When K<sub>3</sub>Bi<sub>2</sub>(AsO<sub>4</sub>)<sub>3</sub> (C2/c) is calculated with r2SCAN meta-GGA, the V/N is 15.4 Å³/atom. Experiment gives it a volume of 15.38 Å³/atom (293 K, diffraction).